Q: What does PBEsol give for HfNbN₂ [#187]?
A: The heat of formation is -1.5 eV/atom.

Q: What does TPSS give for Pt₂Ni₃Ge₂Si₃ [#156]?
A: The density of states N(E) averaged over approximately EF ± 0.2 eV is 0.451 states/eV per atom.

Q: What does SevenNet-0 (machine-learned potential) give for PdNi₃Si₂ [#164]?
A: The bulk modulus B is 217 GPa.

Task: estimate the SCAN result for wurtzite AlP [#186].
Answer: bulk modulus B 91 GPa
When AlP (F-43m) is measured, the bulk modulus is 95 GPa.

Q: What does PBEsol give for Cu₃Se₂ [#113]?
A: The ρ_calc is 6.867 g/cm3, the avg. NN distance rNN is 2.420 Å, the unit cell dimension a is 6.238 Å, the unit cell dimension c is 4.333 Å and the d_avg (Cu site to first-shell neighbours) is 2.514 Å.
Measurements on it find a density of 6.59 g/cm³ (umangite, X-ray density) and a = 6.402, c = 4.276 Å (umangite, tetragonal).

Q: What does PBE+D3(BJ) give for beta-InSe (remark: without LO-TO splitting)?
A: The maximum zone-center phonon frequency (no LO-TO splitting) is 223 cm^-1.
When it is measured, the highest zone-centre phonon is 227 cm⁻¹ (micro-Raman at room temperature).

Q: What does SevenNet-0 (machine-learned potential) give for Cu₂TlSe₂O₁₀ [#12] (+3% biaxial strain parallel to (001), zero out-of-plane strain) (remark: doubtful: it relaxed to a cell whose proportions differ from the given one's by over 8%)?
A: The energy difference ΔE with respect to the unstrained lattice is 4.572 meV per atom and the average in-plane stress (tensile positive) is 1.363 GPa.

Q: What does r2SCAN+D3(BJ) give for 1T-HfSe₂ [#164] (remark: without LO-TO splitting)?
A: The maximum zone-center phonon frequency (no LO-TO splitting) is 223 cm^-1.

Q: What does HSE06@PBE give for Ga7AlP8 [P-4m2] (-1.2% biaxial strain in the (001) plane)?
A: The calculated minimum direct energy gap is 2.287 eV.

Q: What does PET-MAD-S 1.6+D3(BJ) (machine-learned potential) give for AlBN₂ [#115] (+3.6% [100]/[001] shear strain)?
A: The energy difference ΔE with respect to the unstrained lattice is 7.247 meV per atom and the σ_shear is 8.034 GPa.

Q: What does PBE+D3(BJ) give for In₃Ga₅Te₃Se₅ [#156] (+1.6% (11-20) biaxial strain)?
A: The unit cell dimension a is 4.020 Å, the unit cell dimension c is 33.45 Å, the ρ_calc is 5.279 g/cm3, the avg. NN distance rNN is 2.595 Å, the minimum distance from Se to its nearest neighbors is 2.539 Å and the largest Se–ligand distance in the first coordination shell is 2.665 Å.

Q: What does rev-vdW-DF2 give for IrS₂ [#164]?
A: The density of states N(E) averaged over approximately EF ± 0.2 eV is 0.526 states/eV per atom and the average Fermi velocity is 4.246 10⁵ m/s.

Task: estimate the PBEsol result for Na6AsPS4Se4 [P1] (-0.5% biaxial strain in the (001) plane).
Answer: CBM effective mass 0.49 m0

Q: What does PET-OMat-S (machine-learned potential) give for ZnSiSb₂ [#160]?
A: The lowest zone-centre optic mode frequency (negative when imaginary) is 35.14 cm^-1.

Q: What does PBE+D3(BJ) give for W₃SnSe₅Te₃ [#6]?
A: The unit cell dimension a is 6.257 Å, the cell length b is 3.441 Å, the unit cell dimension c is 12.90 Å, the ρ_calc is 8.659 g/cm3, the avg. NN distance rNN is 2.604 Å and the ∠(a, c) of the conventional cell is 90.01 degrees.

Q: What does PBE give for InGaAlAs3 [P3m1] (-4.5% biaxial strain in the (0001) plane)?
A: The energy difference ΔE with respect to the unstrained lattice is 47.27 meV per atom and the average in-plane stress (tensile positive) is -6.930 GPa.

Q: What does SCAN give for rhombohedral BiFeO₃ (-1.5% (0001) biaxial strain) (remark: not the ground state)?
A: The magnetic moment per atom is 0.4 μB per atom.
When BiFeO3 (perovskite) is measured, the saturation moment per atom is 0.01 μB (in a saturating field, 5 K, weak ferromagnetism of canted antiferromagnet, epitaxial film, SQUID magnetometry).

Task: estimate the LDA result for In₇N₂P₃As₂ [#8].
Answer: heat of formation -0.1 eV/atom

Q: What does rev-vdW-DF2 give for NiP2SnSe6 [C2]?
A: The volume per atom is 24 A^3/atom.

Task: estimate the PBEsol result for InBAlN3 [P21] (-1.2% uniaxial strain along [010]).
Answer: calculated bandgap energy 2.3 eV

Task: estimate the SevenNet-l3i5 (machine-learned potential) result for Sc₂CoMoO₆ [#12].
Answer: bulk modulus B 76 GPa

Q: What does SevenNet-0 (machine-learned potential) give for Ga₈P₃As₂Sb₃ [#6] (+2.4% (100) biaxial strain)?
A: The volume per atom is 25 A^3/atom.

Q: What does PBE give for MgZnO₂ [#115] (+1% (001) biaxial strain) (remark: without LO-TO splitting)?
A: The maximum zone-center phonon frequency (no LO-TO splitting) is 515 cm^-1.

Q: What does vdW-DF-C09 give for PdNiTe₄ [#10]?
A: The lowest zone-centre optic mode frequency (negative when imaginary) is 82.54 cm^-1.

Task: estimate the PBEsol result for HfGeSi4N8 [Pm] (-2.4% biaxial strain in the (001) plane).
Answer: volume per atom 11 A^3/atom

Task: estimate the SevenNet-l3i5 (machine-learned potential) result for SrMgO₂ [#166].
Answer: bulk modulus B 88 GPa

Q: What does PBE give for Ba₃Sr₃Sn₂S₂ [#115]?
A: The calculated bandgap energy is 0.0 eV.

Q: What does PBEsol give for NiRu [#123] (at the lattice parameters of NiFe) (remark: without LO-TO splitting)?
A: The maximum zone-center phonon frequency (no LO-TO splitting) is 316 cm^-1.

Task: estimate the PBE result for HfNb2CN2 [I4mm].
Answer: ρ_calc 9.870 g/cm3, avg. NN distance rNN 2.201 Å, unit cell dimension a 3.158 Å, unit cell dimension c 13.64 Å and average of the 6 shortest interatomic distances from the Hf site 2.234 Å

Q: What does PBEsol give for Ga₃AlO₆ [#8]?
A: The CBM effective mass is 0.27 m0.

Q: What does PET-OMat-S (machine-learned potential) give for Pb₃ZrTi₂O₉ [#25]?
A: The volume per atom is 14 A^3/atom.

Task: estimate the PBEsol result for Ruddlesden-Popper Ba₂ZrS₄ (+0.5% (001) biaxial strain) (remark: without LO-TO splitting).
Answer: maximum zone-center phonon frequency (no LO-TO splitting) 356 cm^-1